Calculated properties

Formula, Symmetry, Case, Theory, Remark, Computed bandgap [eV], experimental value
Nb6Mo5Ni, Immm, -, HISS, -, 0.00, -
hexagonal WO₃, P6/mmm, -, DFT-HSE06, -, 1.71, "WO3 (P6/mmm): band gap = 2.81 eV (nanostructure, UV-vis diffuse reflectance)"
trigonal potassium lanthanum iron chloride (KLaFeCl₆), P312, -, DFT-PBEsol, -, 0.00, -
triclinic C₁₆H₃₀Si₂, P1̄, under 2 GPa, sX-LDA, -, 4.24, -
trigonal intermetallic Ni₇PtSn₈, P3̄m1, -2.25% uniaxial strain parallel to [11̄00], DFT-HSE06, -, 0.00, -
monoclinic TeAsBr, C2/m, -, evGW0@r2SCAN, -, 1.05, -
monoclinic intermetallic V₁₀Fe, C2/m, -, DFT-HSE06, -, 0.00, -
trigonal tungsten molybdenum tin selenide (WMo₂SnSe₈), P3m1, -, HSE06+D3(BJ), -, 0.00, -
monoclinic V₃ZrS₃Se₅, Cm, -, HSE06+D3(BJ), -, 0.00, -
Ag2HgSiSe3Te, Cm, -, DFT-HSE06, doubtful, 0.83, -
rhombohedral zirconium titanium telluride (ZrTi₃Te₈), R3̄m, -, r2SCAN+D3(BJ), -, 0.00, -
tetragonal lanthanum lead oxide (La₄Pb₂O), I4/mmm, -3.6% uniaxial strain parallel to [100], MGGAC, -, 0.00, -
rhombohedral Ga₅N₃PAs, R3m, -, DFT-HSE06, -, 0.00, -
trigonal Mo₂SbTe₃, P3̄m1, -, HSE03, -, 0.00, -
hexagonal intermetallic ScTaPt₄Ga₂, P6̄m2, under 9 GPa, DFT (LDA), -, 0.00, -
hexagonal Kr, P6₃/mmc, under 0.5 GPa, HSE06+D3, -, 8.70, Kr (Fm-3m) at ambient pressure: band gap = 11.59 eV